Computed values

crystal	space group	system	theory	remark	result	expt.
LaMnSbO6	P312	external pressure of 9 GPa	PBEsol+U	doubtful	hole effective mass (harmonic mean over directions) 3.112 m_e	-
Sc6P4SeS	C2	-	DFT (PBEsol)	-	ΔE_f -1.71 eV/atom	-
InN	F-43m	at 15 GPa	vdW-DF-C09	-	volume 14.5 Å^3/atom	InN (P63mc) at ambient pressure: volume 15.39 Å³/atom (diffraction)
AgCu2Al	Pm	-	EAM (force field)	-	bulk modulus B 118 GPa	-